First-principles data

At the r2SCAN level, tetragonal Ba2MgPt3Sn4 [#115] shows a Vzz at the Ba nucleus of 5.04 ×10²¹ V/m², a Ba-site field-gradient asymmetry parameter of 0.52, a Ba NQCC (absolute value) of 28.8 MHz, a frequency of the uppermost Ba NQR line of 15.0 MHz, a Vzz at the Mg nucleus of -0.54 ×10²¹ V/m² and a Mg-site field-gradient asymmetry parameter of 0.00. At the r2SCAN level, NiPt2 [Cmcm] shows a mean atoms-in-molecules (AIM) charge on Ni of 0.49 e and a mean atoms-in-molecules (AIM) charge on Pt of -0.24 e. According to r2SCAN+rVV10, trigonal U2H2Br3Cl [#156] has an effective density of states at the valence band edge at 300 K of 1e+21 cm⁻³, an energy separation to the next valence band of the same spin of 0.00 eV and an energy separation between the spin-up and spin-down valence-band maxima of 0.00 eV. According to r2SCAN shifted to the HSE06 gap, orthorhombic barium zincate [#33] has a lowest photon energy with direct absorption coefficient α_dir ≥ 1 μm⁻¹ of 3.90 eV, a computed onset energy in excess of the band gap Eg of 0.13 eV, a lowest photon energy with direct absorption coefficient α_dir ≥ 10 μm⁻¹ of 4.88 eV, a linear absorption coefficient (direct transitions, 589 nm) of 0.00 per μm and an ideal solar cell efficiency η (thickness L = 0.5 μm, direct absorption) of 0.1 %. According to r2SCAN, monoclinic Ba2TaN3 [#15] has a Ba 5p orbital occupancy per atom of 6.0, an occupied Ba 5p band centre relative to the VBM of -11.92 eV, a Ta 5d orbital occupancy per atom of 3.1, an occupied Ta 5d band centre relative to the VBM of -2.54 eV, a N 2p orbital occupancy per atom of 4.4 and an occupied N 2p band centre relative to the VBM of -1.51 eV. At the r2SCAN level, orthorhombic CuAlSnSe4 [#74] shows an energy separation ΔE to the next valence band of 0.01 eV. At the r2SCAN level, orthorhombic AgScSnS3 [#63] shows an electron mass parallel to the b-axis of 0.53 mₑ, an electron mass parallel to the a-axis of 0.56 mₑ and an electron effective mass along c of 0.91 mₑ. At the r2SCAN + spin-orbit coupling level, trigonal NaCaAlF6 [#150] shows a valence-band spin-splitting energy of 9 meV and an energy separation of the spin-split conduction bands of 0.00 meV. Measurements on YbMg2Bi2 (P-3m1) find a band gap of 0.3 eV (powder, thermal gap from Arrhenius fit of intrinsic resistivity). According to r2SCAN+rVV10, YbMg2Bi2 [P-3m1] has a bandgap calculated with spin–orbit coupling (SOC) of 0.00 eV. According to r2SCAN+rVV10, rhombohedral BaSrPtGe [#160] has an average Bader volume per Ba atom of 41.3 Å3, an average Bader volume per Sr atom of 40.2 Å3, an average Bader volume per Pt atom of 31.3 Å3 and an average Bader volume per Ge atom of 29.7 Å3. At the r2SCAN+rVV10 level, CePuH2Cl4 [P-6m2] shows an energy above hull (E_hull) of 22 meV atom⁻¹, a cohesive energy of 4.23 eV atom⁻¹, a crystal density of 5.13 g/cc and an energy of formation including the spin-orbit interaction of -1.969 eV atom⁻¹. At the r2SCAN+rVV10 shifted to the HSE06 gap level, tetragonal K2GeI2Cl2 [#139] shows a RI at 589 nm (polarization ⊥ c) of 2.72 and a RI at 589 nm (along c) of 2.32. According to r2SCAN, orthorhombic Sc3Ag [#71] has a Sc 3d orbital occupancy per atom of 1.9, an occupied Sc 3d band centre relative to EF of -0.97 eV, an Ag 4d orbital occupancy per atom of 9.7 and an occupied Ag 4d band centre relative to EF of -5.33 eV. At the r2SCAN level, monoclinic Ca3Al2Si4 [#12] shows an average Bader volume per Ca atom of 14.4 Å3, an average Bader volume per Al atom of 9.0 Å3 and an average Bader volume per Si atom of 32.7 Å3. According to r2SCAN+rVV10, monoclinic La4RhTe2Se [#10] has an elastic tensor component C11 of 84.4 GPa, an elastic tensor component C12 of 44.9 GPa, an elastic tensor component C13 of 42.0 GPa, an elastic tensor component C22 of 104 GPa, an elastic tensor component C23 of 51.0 GPa and an elastic tensor component C33 of 92.4 GPa. At the r2SCAN level, orthorhombic Y3ZnS2 [#71] shows an interband ε2 averaged over 800–2500 nm of 17.